Within PBE+D3, LiH [Fm-3m] is found to have a lattice constant a of 3.878 Å. In the lab, it shows a = 4.1 Å.
BaHgSe2 [#26] was studied in r²SCAN+rVV10, where its lattice constant a equals 4.374 Å, its lattice constant b equals 14.906 Å and its lattice constant c equals 7.608 Å. As measured, it has a = 4.358, b = 14.881, c = 7.59 Å (153 K, diffraction, on the paper's own axes).
Heusler Co2TiAl [#225] was studied in r²SCANh, where its lattice constant a equals 5.848 Å. When it is measured, a = 5.85 Å (L2_1).
NaInO2 [#166] was studied in r²SCAN0, where its lattice constant a equals 3.216 Å and its lattice constant c equals 16.205 Å. In experiments on it, a = 3.235, c = 16.35 Å (CsCl2I type).
RhAs3 [#204] was studied in vdW-DF3-opt2, where its lattice constant a equals 8.526 Å. Experiment gives RhAs3 (Im-3) a = 8.451 Å (skutterudite, 298 K).
scheelite-type HfGeO4 was studied in vdW-DF2, where its lattice constant a equals 4.978 Å and its lattice constant c equals 10.826 Å. Experiment gives HfGeO4 (I41/a) a = 4.862, c = 10.497 Å.
Within LAK, Al2W3O12 [#60] is found to have a lattice constant a of 12.606 Å, a lattice constant b of 9.090 Å and a lattice constant c of 9.171 Å.
Yb [#225] was studied in revTPSS, where its lattice constant a equals 5.042 Å. Experiment gives Yb (Fm-3m) a = 5.46 Å (fcc, 298 K).